DFT results

Compound	Space group	System	Functional	Remark	Result	experiment
tetragonal YRh2Ga2	P4/nmm, No. 129	(100) face, 4.2 Å film	BEEF-vdW	doubtful: it includes the strain energy of another functional's geometry	surface energy γ 1.2 J/m2	-
TiMo2Al	F-43m	-	PET-OMat-S (machine-learned potential)	-	K_0 174 GPa	-
Ti5MoMn6	-	(001) slab, about 12 Å thick ({110} on the underlying cubic axes), with Hf for the outermost Ti	SOGGA	-	work function 4.3 eV	-
monoclinic Sb6Se6Te2S	Cm, No. 8	-	GW (G₀W₀@HSE06)	-	calculated electronic band gap 0.5 eV	-
monoclinic Hf3VSe6Te2	Pm, No. 6	-	r2SCAN+D3(BJ)	-	a 6.359 Å; b-axis length 7.455 Å; lattice constant c 6.472 Å; ρ 7.119 g/cm³; nearest-neighbor distance averaged over all atoms 2.635 Å; conventional-cell β 90.10 °	-
tetragonal ScNi5Al4	P4/mmm, No. 123	(110) face, 8.2 Å film	PBEsol	-	surface energy γ 1.7 J/m2	-
triclinic TiMo2NbC4	P-1, No. 2	-	HSE06	-	density of states within about 0.4 eV of the Fermi energy 0.215 states/eV per atom	-
orthorhombic barium metaniobate	Pbam, No. 55	ruthenium at the niobium position, 1 in 8	HISS	-	calculated largest eigenvalue gap in the neighborhood of the Fermi level 3.530 eV; calculated HOMO-LUMO energy gap ΔE_HL 3.530 eV; net spin magnetic moment per cell 3 Bohr magnetons; largest atomic spin magnetic moment 1.814 Bohr magnetons	undoped BaNb2O6 (C2221): band gap 3.77 eV (powder, diffuse reflectance)
tetragonal HgZn4Te5	I-4m2, No. 119	-	r2SCAN	-	a 4.376 Å; lattice constant c 31.18 Å	-
Zr3TiO8	I-42m	neutral Zr vacancy (8-fold site), 24-atom cell, from the pure elements	SevenNet-0 (machine-learned potential)	-	E_f 15.6 eV	-
Ca3MgN	Pm-3m	Fe substituting for Mg, 1 in 8	vdW-DF-cx	-	density of states within about 0.4 eV of the Fermi energy 0.769 states/eV per atom; spin polarization ratio near the Fermi energy -13.09 %; net spin magnetic moment per cell 2.718 Bohr magnetons; largest atomic spin magnetic moment 3.037 Bohr magnetons	-
orthorhombic Cd6Sn2S4Te3Se	Fmm2, No. 42	-	PBEsol	doubtful: the cell and its end members may not have kept one structure	mixing enthalpy with respect to Pmm2 Cd3SnS2Se2 and Pmm2 Cd3SnS2Te2 3.684 meV per atom	-
cubic NaRaIrH6	F-43m, No. 216	neutral oxygen interstitial, 36-atom cell, from the pure elements	HSE06	doubtful: it includes the strain energy of another functional's geometry	E_f 2.6 eV	-
Sr2ZnTe2F2	P-4m2	O substituting for F (site 2 of 2), 1 in 8	r2SCAN	-	net spin magnetic moment per cell 1 Bohr magnetons; largest atomic spin magnetic moment 0.079 Bohr magnetons	-
monoclinic SnPb5SeTeS4	Pm, No. 6	-	HSE06	-	avg. distance from Te to its 6 NNs 3.176 Å; avg. distance from S to its 6 NNs 3.052 Å	-
Pb2SnSSe2	P-3m1	(11-20) surface, 8.5 Å film	r2SCAN+rVV10	-	ionisation energy 4.5 eV	-